Simulation summary

PBEsol run on CaAuP [P63/mmc] (remark: without LO-TO splitting) finished: ω_max(Γ) = 256 1/cm
PBEsol run on CaPt3Si [I4mm] (remark: without LO-TO splitting) finished: ω_max(Γ) = 476 1/cm
PET-OMat-S (machine-learned potential) run on Ti2RhAl3 [P3m1] (remark: without LO-TO splitting) finished: ω_max(Γ) = 321 1/cm
r²SCAN run on SnO2 (tin dioxide) [Pbca] (remark: without LO-TO splitting) finished: ω_max(Γ) = 766 1/cm [experiment: SnO2 (rutile, P42/mnm): highest zone-centre phonon = 782 cm⁻¹ (single crystal, B2g, Raman active)]
HSE06 run on In2CO [I-42d] (remark: without LO-TO splitting) finished: ω_max(Γ) = 667 1/cm
HSE06 run on wurtzite ZnO [P63mc], +2.4% biaxial strain in the (10-10) plane, other dimensions held (remark: without LO-TO splitting) finished: ω_max(Γ) = 518 1/cm [experiment: unstrained ZnO (P63mc): highest zone-centre phonon = 551.7 cm⁻¹ (single crystal, 10 K, inelastic neutron scattering)]
r²SCAN run on HfRhNiCu [Pmmm], +1.6% equibiaxial strain in (001) (remark: without LO-TO splitting) finished: ω_max(Γ) = 238 1/cm
PBEsol run on ReNbB2 [Amm2] (remark: without LO-TO splitting) finished: ω_max(Γ) = 702 1/cm
PBEsol run on GaVO4 (gallium vanadate) [Cmcm] (remark: without LO-TO splitting) finished: ω_max(Γ) = 947 1/cm
r²SCAN run on AgAlGeSe4 [I-4] (remark: without LO-TO splitting) finished: ω_max(Γ) = 362 1/cm
r²SCAN run on Sn4SiGe5 [Imm2], biaxially strained by -3% in the (010) plane, cell otherwise fixed (remark: without LO-TO splitting) finished: ω_max(Γ) = 373 1/cm
PBEsol run on Be3MgSeTe3 [R3m] (remark: without LO-TO splitting) finished: ω_max(Γ) = 536 1/cm
PBEsol run on Ti2Cu3 [C2/m] (remark: without LO-TO splitting) finished: ω_max(Γ) = 298 1/cm
SevenNet-0 (machine-learned potential) run on Nb2CuCS2 [P3m1], pressure: 10 GPa (remark: without LO-TO splitting) finished: ω_max(Γ) = 460 1/cm
SevenNet-l3i5 (machine-learned potential) run on Rh3Ag2Sb [P-3m1] (remark: without LO-TO splitting) finished: ω_max(Γ) = 188 1/cm
SevenNet-0 (machine-learned potential) run on CsInMo2O8 [P-3m1], constrained to the RbInMo2O8 lattice (remark: without LO-TO splitting) finished: ω_max(Γ) = 927 1/cm
PBEsol run on SrB2PtO6 [R-3], +2% equibiaxial strain in (11-20) (remark: without LO-TO splitting) finished: ω_max(Γ) = 1257 1/cm
r2SCAN+D3(BJ) run on HfAs2O6F2 [P-3m1] (remark: without LO-TO splitting) finished: ω_max(Γ) = 1033 1/cm
PBEsol run on Cu2InGaTe4 [I-4], +1.5% equibiaxial strain in (110) (remark: without LO-TO splitting) finished: ω_max(Γ) = 191 1/cm
r²SCAN run on MgLi2SnTe4 [I-4], at 2 GPa (remark: without LO-TO splitting) finished: ω_max(Γ) = 362 1/cm
PET-MAD-S 1.6+D3(BJ) (machine-learned potential) run on Se2Br [C2/m], on the lattice of Se2Cl (remark: without LO-TO splitting) finished: ω_max(Γ) = 251 1/cm
r²SCAN run on rutile NbO2 [P42/mnm], at 2.5 GPa (remark: without LO-TO splitting) finished: ω_max(Γ) = 674 1/cm
HSE06+D3 run on SiSSe [C2/m], at 2 GPa (remark: without LO-TO splitting) finished: ω_max(Γ) = 597 1/cm
MACE-MPA-0 (machine-learned potential) run on In4BiSb3 [I4mm] (remark: without LO-TO splitting) finished: ω_max(Γ) = 140 1/cm
rigid-ion Morse (force field) run on Mg2ZrTiO6 [C2/m] (remark: without LO-TO splitting) finished: ω_max(Γ) = 884 1/cm
PBEsol run on K2SrTa2O7 [I4/mmm], pressure: 6 GPa (remark: without LO-TO splitting) finished: ω_max(Γ) = 823 1/cm
SOGGA run on Hg5SSeTe3 [R3m] (remark: without LO-TO splitting) finished: ω_max(Γ) = 245 1/cm
AM05 run on BaVF6 [R-3m] (remark: without LO-TO splitting) finished: ω_max(Γ) = 608 1/cm
r²SCAN run on InAl2As2Bi [P3m1] (remark: without LO-TO splitting) finished: ω_max(Γ) = 355 1/cm
HISS run on SrAu4P2 [R-3m] (remark: without LO-TO splitting) finished: ω_max(Γ) = 247 1/cm
r²SCAN run on Sc2RuCu2 [I4/mmm] (remark: doubtful; without LO-TO splitting) finished: ω_max(Γ) = 296 1/cm
PET-OMat-S+D3(BJ) (machine-learned potential) run on Ti4Ni4In2SbP [I-4] (remark: without LO-TO splitting) finished: ω_max(Γ) = 318 1/cm